Simulation summary

BaGe3O4 in P-62c
functional: r2SCAN
net magnetic moment μ: 0.00 μB/atom

InMgSm in P-62m
functional: r2SCAN
remark: 4f moments left out
net magnetic moment μ: 0.00 μB/atom

LaFeTeO6 in P312
functional: r²SCAN+U
net magnetic moment μ: 0.00 μB/atom

FePd6Bi in Fm-3m
functional: r2SCAN
net magnetic moment μ: 0.00 μB/atom

MgBa3O in Pm-3m
functional: r²SCAN+rVV10
net magnetic moment μ: 0.00 μB/atom

Zr5Si3N in P63/mcm
functional: r2SCAN
net magnetic moment μ: 0.00 μB/atom

TlHf3 in I4/mmm
functional: r2SCAN
net magnetic moment μ: 0.00 μB/atom

hexagonal FeBaO3
functional: r2SCAN
net magnetic moment μ: 0.67 μB/atom
measured: FeBaO3 (cubic perovskite, Pm-3m): saturation moment per atom 0.7 μB (powder, in a saturating field, magnetisation)

Rb2UO4 in I4/mmm
functional: r²SCAN+rVV10
net magnetic moment μ: 0.00 μB/atom

Ga3Y5 in C2/c
functional: r2SCAN
net magnetic moment μ: 0.00 μB/atom

ordered CdSe0.5S0.5 in Pna21
functional: HSE06
net magnetic moment μ: 0.00 μB/atom

Sr3B2N4 in Pm-3m
functional: r²SCAN+rVV10
net magnetic moment μ: 0.00 μB/atom

Pa3RhSr8F44 in P1
functional: r2SCAN
remark: the magnetic order is undecided
net magnetic moment μ: 0.04 μB/atom

SnAg2Ba2 in C2/c
functional: r2SCAN
net magnetic moment μ: 0.00 μB/atom

Ga6Ca5O14 in Cmc21
functional: r2SCAN
net magnetic moment μ: 0.00 μB/atom

GaNbSi in Cmcm
functional: r²SCAN+rVV10
net magnetic moment μ: 0.00 μB/atom

RbBiSiS4 in P21/c
functional: r2SCAN
net magnetic moment μ: 0.00 μB/atom

Sn8Fe7Cu16SrSe32 in I-42m
functional: r2SCAN
net magnetic moment μ: 0.00 μB/atom

Ti7La24SbO48 in Cm
functional: HSE06
remark: the magnetic order is undecided
net magnetic moment μ: 0.04 μB/atom

Mo11W12MnO48 in Cmmm
functional: r²SCAN+U
remark: the magnetic order is undecided
net magnetic moment μ: 0.54 μB/atom

AlScMgO4 in R3m
functional: HSE06
net magnetic moment μ: 0.00 μB/atom

Bi3ScNb12O36 in Cm
functional: r²SCANh
net magnetic moment μ: 0.00 μB/atom

zircon VTbO4
functional: r2SCAN
remark: 4f moments left out
net magnetic moment μ: 0.00 μB/atom

scheelite-type ZnCaF4
functional: HSEsol
net magnetic moment μ: 0.00 μB/atom

PdNa3As3 in Pnma
functional: r2SCAN
net magnetic moment μ: 0.00 μB/atom

montroydite (HgO)
functional: r2SCAN
net magnetic moment μ: 0.00 μB/atom

Ga5La3O12 in Ia-3d
functional: PBEsol
net magnetic moment μ: 0.00 μB/atom

SnRh7 in Fm-3m
functional: r2SCAN
net magnetic moment μ: 0.00 μB/atom

ScY4N4 in I4/m
functional: r2SCAN
net magnetic moment μ: 0.00 μB/atom

Al2SiTe in I-42d
functional: r2SCAN
net magnetic moment μ: 0.00 μB/atom

Heusler Ni2LiGe in Fm-3m
functional: r2SCAN
net magnetic moment μ: 0.00 μB/atom

ordered Mg0.5Cd0.5O in R-3m
functional: r²SCAN+rVV10
net magnetic moment μ: 0.00 μB/atom